Computed values

BaHOI (space group P6₃mc), under an applied pressure of 1.5 GPa by r2SCAN+D4 (remark: without LO-TO splitting) -> highest Γ-point phonon frequency 3724 1/cm
beta-cristobalite SiO₂ (space group I4̄2d) by MGGAC -> computed energy band gap 7.0 eV; vs experiment: SiO2 (amorphous, fused silica): band gap = 9.0 eV (298 K)
Pd₂Cu₂InSn (space group I4mm), (110) plane strained biaxially by +1.6% by vdW-DF3-opt2 -> DOS near EF (about ±0.2 eV) 0.390 states/eV per atom
ZrSe₃ (space group P2₁/m), (001) plane strained biaxially by +1.5% by SCAN+rVV10 -> V/N 25 Å³ per atom; vs experiment: unstrained ZrSe3 (P21/m): volume = 23.74 Å³/atom (diffraction)
CaRuPtSi₂ (space group I4̄m2) by r2SCAN -> DOS near EF (about ±0.2 eV) 0.286 states/eV per atom, Drude ħω_p (rms average over x, y and z) 4.400 eV, intraband plasma energy for polarisation parallel to the basal plane 4.114 eV, Drude plasma energy ħω_p along the c axis 4.923 eV, directionally averaged resistivity–mean free path product 17.05 10⁻¹⁶ Ω m², in-plane ρλ product 19.06 10⁻¹⁶ Ω m²
La2BiO2 (space group I4/mmm), +1.6% biaxial strain in the (001) plane by SevenNet-l3i5 (machine-learned potential) -> lowest optical phonon frequency at Γ (imaginary shown as negative) 49.92 1/cm
CuAl (space group P6/mmm), same cell size and shape as NiAl by PBEsol -> lowest optical phonon frequency at Γ (imaginary shown as negative) 47.71 1/cm
CuAl₂O₄ (space group Fd3̄m) by PBEsol+D3 (remark: doubtful: it includes the strain energy of another functional's geometry) -> ΔEf -2.3 eV per atom; vs experiment: formation enthalpy = -2.701 eV/atom (powder, DSC of the reaction with CO)